Computed values

| formula | space group | case | theory | remark | result | experiment |
|---|---|---|---|---|---|---|
| CaNi2Si (10-10) | P63/mmc | 6.8 Å film | DFT-LDA | - | E_vac − E_F 3.71 eV | - |
| trigonal Te (10-11) | P3121 | 15.8 Å film | GGA-PBE | doubtful: the cells may differ in a second way, such as a distortion that only some of them made, so their differences needn't come from the stated change | surface energy γ 0.24 J m-2 | - |
| MgZnO2 (11-20) | P-6m2 | 7.0 Å film | HSE06@PBE | - | computed band gap E_g 2.93 eV | Mg0.5Zn0.5O (alloy): band gap = 4.5 eV (film, metastable solid solution) |
| PdAuSn2 (11-20) | P-3m1 | 4.2 Å film | GGA-PBEsol | - | computed band gap E_g 0.00 eV | - |
| CsRbF2 | R-3m | (11-20) surface, 4.2 Å film | HSE06@PBE | - | ionisation energy 7.12 eV | - |
| RhCu5Al6 | Pmmm | neutral Rh-on-Cu antisite (next to 8 Al and 6 Cu), 24-atom cell, from the pure elements | r²SCAN | doubtful: it includes the strain energy of another functional's geometry | energy of formation -2.17 eV | - |
| Ba2LaRuO6 | R-3 | - | DFT-LDA | - | computed band gap E_g 0.00 eV | - |
| Mg4InSb | R-3m | neutral nitrogen interstitial (N_i), 24-atom cell | GGA-PBEsol | - | DOS within ~0.4 eV of E_F 0.236 states/eV per atom | - |
| zinc blende GeC | - | - | r²SCAN | - | bulk elastic modulus 190 GPa | - |
| 3R-CuInO2 | - | - | revPBE+D3(BJ) | doubtful: the gap is so narrow that the bands may be crossed or inverted | computed band gap E_g 0.13 eV | - |
| MgZnGe2O6 | R3 | In substituting for Ge (site 1 of 2), 1 in 8 | DFT-LDA | - | lattice parameter along the a axis 4.978 Å; c-axis length 13.65 Å; ⟨d⟩ from the doped site to its 6 NNs 2.099 Å; relative change in mean atomic volume 2.109 % | - |
| MgZnSe2 | P3m1 | - | GGA-PBEsol | - | lattice parameter along the a axis 4.081 Å; c-axis length 20.15 Å | - |
| MnP-type NiSi (100) | - | 10.3 Å film | GGA-PBEsol | - | surface energy γ 2.43 J m-2 | - |
| Y2O3 | P-421c | - | SCAN | - | computed minimum vertical band gap 3.874 eV | Y2O3 (Ia-3): optical gap = 5.61 eV (polycrystal, Tauc analysis of the UV absorption edge) |
| TaW5N6 | P3m1 | oxygen atom occupying a nitrogen lattice site (O_N) (site 1 of 6), 5.56% O | r²SCAN | - | DOS within ~0.4 eV of E_F 0.629 states/eV per atom | - |
| Si (111) | - | 6.3 Å film, hydrogen-capped | DFT-LDA | - | ionisation energy 5.01 eV | - |
| Hg2AsI | R3m | - | DFT-LDA | - | lattice parameter along the a axis 4.436 Å; c-axis length 22.33 Å; calculated density 7.892 g/cm^3; average nearest-neighbor distance ⟨d_NN⟩ 2.640 Å; min. internuclear distance 2.503 Å | - |
| HfZrO4 | - | (001)-oriented slab, about 8 Å thick ({101} on the underlying tetragonal axes) | GGA-PBEsol | - | EA 3.00 eV | - |
| MgCdPb2O4 | I4mm | - | r²SCAN | doubtful: it includes the strain energy of another functional's geometry | E_mix (ref. CdPbO2 and MgPbO2, both P4mm) 43.26 meV per atom | - |
| Bi4InSbTe9 | Cm | nanosheet, 2 layers | PBE+D3(BJ) | - | energy of cleavage 0.45 J m-2 | - |
| 4H-CdI2 | P63mc | sheet, 2 layers | PBE+D3(BJ) | - | electron effective mass 0.46 mₑ | - |
| hcp Hf | P63/mmc | - | MACE-MPA-0 (machine-learned potential) | - | cell volume per atom 22.4 Å^3/atom | volume = 22.35 Å³/atom (diffraction) |
| GaAlNP | P3m1 | neutral gallium antisite on the nitrogen site (Ga_N), 36-atom cell, from the pure elements | SevenNet-l3i5 (machine-learned potential) | - | energy of formation 1.88 eV | - |
| TiAu2 (100) | I4/mmm | 5.1 Å film | GGA-PBEsol | - | magnetization M 0.23 μ_B/atom | - |